Calculated properties

YSc3O6 (Ia-3) was studied in DFT (r2SCAN), where its mean surface energy of the equilibrium shape equals 1.072 J/m², its share of the equilibrium shape on its main form of face equals 100 %, its flatness of the equilibrium shape equals 1, its elongation of the equilibrium shape equals 1, its sphericity of the equilibrium shape equals 0.85 and its formation energy of a 5 nm particle equals -3.710 eV per atom.
Within DFT (r2SCAN), the (103) surface of Sc3Sb2Se (Immm) is found to have a work function of 3.65 eV.
Within DFT (r2SCAN), Ti3P (P4_2/n) is found to have an elongation of the equilibrium shape of 1, a flatness of the equilibrium shape of 1, a share of the equilibrium shape on its main form of face of 20 %, a mean surface energy of the equilibrium shape of 2.13 J/m², a formation energy of a 5 nm particle of -0.674 eV per atom and a sphericity of the equilibrium shape of 0.97.
Within DFT (r2SCAN), GaSiTe (P-3m1) is found to have a density of 4.23 g/cm³, an energy above competing phases of 34 meV/atom and a cohesive energy of 3.52 eV/atom.
Within evGW0, BaSr7Cr8O32 (P1) is found to have a theoretical band gap of 5.82 eV.
The (0001) surface plane of Fe3InSn2 (P6/mmm) was studied in RPBE, where its adsorption energy of O by RPBE equals -0.42 eV, its adsorption energy of CO by RPBE equals -1.73 eV and its adsorption energy of O less that of CO by RPBE equals 1.32 eV.
When Pd3As (I-4) is measured, the density is 10.91 g/cm³ (Fe3P type, X-ray density). Pd3As (I-4) was studied in DFT (r2SCAN), where its density equals 10.69 g/cm³, its energy above competing phases equals -23 meV/atom, its cohesive energy equals 4.16 eV/atom and its states at Fermi level equals 0.38 per eV per atom.
Measurements on Se (R-3) find a volume of 27.51 Å³/atom (diffraction). Within r²SCAN+rVV10, Se (R-3) is found to have a volume of 27.2 Å³/atom.
The dilute limit of Ga doping in Hf5CN4 (R-3m) was studied in DFT (r2SCAN), where its heat of solution of Ga on Hf's site equals 2.07 eV, its heat of solution of Ga on Hf's site at saturation equals 2.07 eV and its change of volume by one atom of Ga on Hf's site equals -2.2 Å³.
BaZnGaF7 (P2_1/c) was studied in DFT (r2SCAN), where its shear modulus equals 27 GPa and its Young's modulus equals 72 GPa.
Mg8Hg8Zn16SeS31 (Cm) was studied in r²SCANh, where its theoretical band gap equals 2.65 eV.
Within r²SCAN+rVV10, LaGe3 (Cmcm) (remark: with most of the surface rearranged) is found to have an elongation of the equilibrium shape of 1.49, a flatness of the equilibrium shape of 1, a share of the equilibrium shape on its main form of face of 55 %, a mean surface energy of the equilibrium shape of 0.822 J/m², a formation energy of a 5 nm particle of -0.361 eV per atom and a sphericity of the equilibrium shape of 0.90.
Within DFT (r2SCAN), CaNi6Si4 (P-6m2) is found to have a net magnetic moment of 0.00 μB/atom.
The (0001) surface of Re3Ni (P63/mmc) was studied in RPA, on RPBE's structures, where its adsorption energy of CO in the RPA equals -1.49 eV.
LiLa(CO3)2 (C2/c) was studied in r²SCAN+rVV10, where its shear modulus equals 37 GPa and its Young's modulus equals 99 GPa.
Cs3La3HgCd2Se9 (Cmcm) was studied in hybrid DFT (HSE06), where its theoretical band gap with spin-orbit coupling equals 2.63 eV.
Nb6Mo5Os (Immm) was studied in DFT (r2SCAN), where its density equals 10.26 g/cm³, its energy above competing phases equals -9 meV/atom, its cohesive energy equals 6.44 eV/atom and its states at Fermi level equals 0.53 per eV per atom.
The (112) surface of ZrTiIr (Imma) was studied in DFT (r2SCAN), where its surface energy equals 2.39 J/m2.
ScZr4Te8 (R-3m) was studied in DFT (r2SCAN), where its volume equals 29.9 Å³/atom.
Within DFT (r2SCAN), the (201) surface of Ta2Cr2C3 (C2/m) is found to have a surface energy of 2.01 J/m2.
As measured, GaTaO4 (P2/c) has a band gap of 4.61 eV (powder, diffuse reflectance). Within hybrid DFT (HSE06), wolframite-type gallium tantalate is found to have a theoretical least direct gap of 5.38 eV and a theoretical band gap with spin-orbit coupling of 5.17 eV.
Ca8ZrTi7Te8O48 (P312) was studied in r²SCANh, where its volume equals 12.8 Å³/atom.
Within r²SCAN, against HSE06's band edges, Ag_i in Zn2SnSiP4 (I-4) is found to have a defect's donor level, below the conduction-band bottom of 0.16 eV, a defect's acceptor level, above the valence-band top of 1.78 eV and a defect's deepest level, from the nearer band edge of 0.16 eV.
When AgGaTe2 (I-42d) is measured, the thermal conductivity is 1 W/(m K) (chalcopyrite, 300 K). AgGaTe2 (I-42d) (temperature: 300) was studied in DFT (r2SCAN), where its lattice thermal conductivity along c at 300 K by the Boltzmann equation in r2SCAN equals 1.73 W/(m K).